Computed values

compound	symmetry	system	functional	remark	result	observed
Mg3Y3AuCu2	P-62m	-	HSE12	-	theoretical electronic band gap 0.00 eV	-
LaRu2In2B	P4/mmm	-	DFT-r2SCAN	-	cell length a 4.306 Å; unit-cell edge length c 6.059 Å	-
antifluorite disodium selenide	Fm3̄m	Hᵢ (q = 0) defect, 24 atoms/cell	DFT-r2SCAN	-	total spin moment m_s of the cell 1 μ_B; maximum local spin moment 0.219 μ_B	-
InAlAsSb	Pmn2₁	-	DFT-PBEsol	-	formation energy from the elements -0.17 eV atom⁻¹	-
CoAl₅	I4/mcm	-	DFT-HSE06	-	density of electronic states g(E) within roughly 0.4 eV on either side of the Fermi level 0.245 states/eV per atom	-
zircon-type ScVO4	I41/amd	-	DFT-HSE06	-	bulk modulus K 162 GPa	bulk modulus 178 GPa (zircon, 300 K, high-pressure powder XRD)
Rh₅PtNi₂	I4/mmm	Oᵢ (q = 0) defect, 32 atoms/cell	DFT-PBEsol	-	density of electronic states g(E) within roughly 0.4 eV on either side of the Fermi level 1.446 states/eV per atom; electron spin polarization in an energy window around E_F -14.55 %; total spin moment m_s of the cell 15.16 μ_B; maximum local spin moment 0.837 μ_B	-
Chevrel phase CeMo₆Se₈	-	Mo_{Se} (q = 0) defect (3-fold site), 30 atoms/cell	PBEsol+SOC	doubtful	total spin moment m_s of the cell 2.001 μ_B	-
PtAu₃	P6̄m2	Ag_{Pt} defect, 1 out of 9	DFT-PBEsol	doubtful	substitution energy 0.10 eV	-
VSnPtSe₆	Cm	-	rVV10	-	density of electronic states g(E) within roughly 0.2 eV on either side of the Fermi level 0.485 states/eV per atom; electron spin polarization in an energy window around E_F 65.58 %; maximum local spin moment 1.346 μ_B	-
La3Cu	P4/mmm	-	DFT-HSE06	-	density of electronic states g(E) within roughly 0.2 eV on either side of the Fermi level 1.159 states/eV per atom; mean Fermi velocity ⟨v_F⟩ 3.976 10⁵ m/s	-
SrAg3Ga2	P6/mmm	-	r2SCAN+D4	-	density of electronic states g(E) within roughly 0.4 eV on either side of the Fermi level 0.427 states/eV per atom	-
ordered Sc₀.₂Al₀.₈N	Cm	Hᵢ (q = 0) defect, 50-atom supercell, referenced to the pure elements	TPSS	doubtful: it includes the strain energy of another functional's geometry	formation energy E_f 2.19 eV	-
Cd₂GeSe₄	I4̄	Cdᵢ (q = 0) defect, 35-atom supercell, referenced to the pure elements	DFT-HSE06	doubtful: it includes the strain energy of another functional's geometry	formation energy E_f 1.84 eV	-
CuMnAs	P4/nmm	Co_{Mn} defect, 1 out of 8	DFT-PBEsol	-	cell length a 3.563 Å; unit-cell edge length c 6.340 Å; average distance from the impurity site to the 5 nearest atoms 2.475 Å; atomic volume change ΔΩ/Ω_0 -1.113 %	-
MgRuO₄	P2/c	(001) surface, t_film = 7.6 Å	AM05	-	theoretical electronic band gap 0.00 eV	-